r²SCAN gives monoclinic Sc<sub>3</sub>InN<sub>4</sub> in No. 11 (uniaxial strain ε = +0.75% along [100]) a unit-cell edge length a of 5.598 Å, a b-axis length of 3.221 Å, a unit-cell parameter c of 10.64 Å, a calculated density of 5.367 g/cc, a mean nearest-neighbour distance of 2.247 Å and a shortest In nearest-neighbour distance of 2.309 Å.

GGA-PBEsol predicts that trigonal aluminium arsenate in No. 152 has a unit-cell edge length a of 5.049 Å, a unit-cell parameter c of 11.33 Å, a calculated density of 3.305 g/cc, a mean nearest-neighbour distance of 1.706 Å, a shortest Al nearest-neighbour distance of 1.756 Å and a distance from Al to its farthest first-shell neighbor of 1.762 Å. As measured, it has a = 5.06 Å and a density of 3.359 g/cm³ (trigonal).

GGA-PBE predicts that rhombohedral Ta<sub>4</sub>Nb<sub>3</sub>C<sub>7</sub> in No. 166 ((0001)-plane biaxial strain: -2%) has a unit-cell edge length a of 3.105 Å, a unit-cell parameter c of 55.08 Å, a calculated density of 11.77 g/cc, a mean nearest-neighbour distance of 2.215 Å, a shortest Nb nearest-neighbour distance of 2.220 Å and a distance from Nb to its farthest first-shell neighbor of 2.232 Å.

GGA-PBE predicts that trigonal Cu<sub>2</sub>SSe in No. 156 (pressure: 20 GPa) has a unit-cell edge length a of 3.661 Å, a unit-cell parameter c of 16.09 Å, a calculated density of 6.350 g/cc, a mean nearest-neighbour distance of 2.187 Å, a shortest Cu nearest-neighbour distance of 2.146 Å and a distance from Cu to its farthest first-shell neighbor of 2.271 Å.

GGA-PBEsol predicts that orthorhombic MgHfTiO<sub>5</sub> in No. 38 (uniaxial strain ε = -1.2% along [001]) has a unit-cell edge length a of 10.19 Å, a b-axis length of 3.873 Å, a unit-cell parameter c of 9.860 Å, a calculated density of 5.646 g/cc, a mean nearest-neighbour distance of 1.948 Å and a shortest Hf nearest-neighbour distance of 1.961 Å.

GGA-PBEsol predicts that ilmenite-type manganese metastannate has a unit-cell edge length a of 5.358 Å, a unit-cell parameter c of 14.44 Å, a calculated density of 6.153 g/cc, a mean nearest-neighbour distance of 2.061 Å, a shortest Mn nearest-neighbour distance of 2.102 Å and a distance from Mn to its farthest first-shell neighbor of 2.315 Å. Experiment gives it a = 5.359, c = 14.505 Å (diffraction).

GGA-PBE predicts that PtPdSi2 in Pmc21 (-1% biaxial strain in the (001) plane) has a unit-cell edge length a of 3.523 Å, a b-axis length of 6.038 Å, a unit-cell parameter c of 5.687 Å, a calculated density of 9.820 g/cc, a mean nearest-neighbour distance of 2.449 Å and a shortest Pt nearest-neighbour distance of 2.435 Å.

rev-vdW-DF2 predicts that SnGeO2 in Cmc21 (at 2 GPa) has a unit-cell edge length a of 4.632 Å, a b-axis length of 4.851 Å, a unit-cell parameter c of 11.05 Å, a calculated density of 5.976 g/cc, a mean nearest-neighbour distance of 1.988 Å and a shortest Sn nearest-neighbour distance of 2.159 Å.